Simulation summary

At the PBEsol+D3 level, SnCdLi₂Te₄ (I4̄, No. 82) shows a volume of 31 Å³ per atom.

According to DFT-HSE06, BaP₃ (C2/m, No. 12) ((100) in-plane biaxial strain of +2%) has a calculated band gap of 1.2 eV.

According to DFT-r2SCAN, KCs₂At₃ (P3̄m1, No. 164) (constrained to the Rb₂KAt₃ lattice) (remark: without LO-TO splitting) has a top optical phonon of 116 cm⁻¹.

According to MACE-MPA-0 (machine-learned potential), AlIn₅Ag₂ (I4/mmm, No. 139) has a lowest optical phonon at the zone centre (negative if imaginary) of -43.02 cm⁻¹.

According to v2-sregTM, ReNb₂ZrS₈ (P3m1, No. 156) has a density of states within about 0.4 eV of the Fermi level of 0.597 states/eV per atom, a spin polarisation near the Fermi level of 0.77 % and a largest spin moment on one atom of 0.274 μB.

According to DFT (LDA), VGeSi (I4mm, No. 107) has an energy of formation of -0.3 eV per atom.

According to DFT-r2SCAN, B-V₂O₅ (C2/c, No. 15) ((010) in-plane biaxial strain of +1.5%) (remark: without LO-TO splitting) has a top optical phonon of 962 cm⁻¹. Experiment gives unstrained V2O5 (layered V2O5 (PDF 41-1426), Pmmn) a highest zone-centre phonon of 996 cm⁻¹ (powder, operando Raman spectroscopy).

At the DFT-PBEsol level, Zn₄Mg₄S₇Se (P3m1, No. 156) shows an elastic constant C13 of 42.05 GPa, an elastic constant C33 of 116.0 GPa, an elastic constant C44 of 16.57 GPa, a Poisson's ratio (Hill average) of 0.345, a longitudinal speed of sound in a polycrystal of 5.403 km/s and a transverse speed of sound in a polycrystal of 2.630 km/s.

According to HSE06+D3(BJ), laitakarite (Bi₄Se₃) (uniaxially strained by -3% along [11̄00]) has a calculated band gap of 0.0 eV.

At the DFT-PBEsol level, SnNiAu (P4/nmm, No. 129) shows a resistivity times mean free path, ρλ (in the basal plane) of 9.077 10⁻¹⁶ Ω m², a resistivity times mean free path, ρλ (along c) of 9.337 10⁻¹⁶ Ω m², a Poisson's ratio (Hill average) of 0.406, a longitudinal speed of sound in a polycrystal of 3.650 km/s, a transverse speed of sound in a polycrystal of 1.450 km/s and an elastic Debye temperature of 190.4 K.

According to SevenNet-l3i5 (machine-learned potential), TiTaPtAl5 (P4/mmm) has an energy of formation of -0.4 eV per atom.

At the DD-PBE0 level, Hg₃CdSnS₅ (R3m, No. 160) shows a calculated smallest direct gap of 0.851 eV.

According to MACE-MPA-0 (machine-learned potential), BaSi2 (P4332) (-2% biaxial strain in the (111) plane) has a volume of 25 Å³ per atom. Experimentally, unstrained BaSi2 (P-3m1) has a volume of 25.20 Å³/atom (diffraction).

At the DFT (LDA) level, Cd4MgS5 (I-4m2) shows an energy of formation of -0.8 eV per atom.

At the DFT-r2SCAN level, Sc4YN5 (I4/m) shows an elastic Debye temperature of 823.2 K.

At the DFT-r2SCAN level, PdCuTi₆ (Pm3̄, No. 200) shows a density of 6.042 g/cm³, a mean distance to the nearest neighbour of 2.560 Å, a lattice constant a of 5.009 Å and a mean distance from the Cu site to its 12 nearest neighbours of 2.795 Å.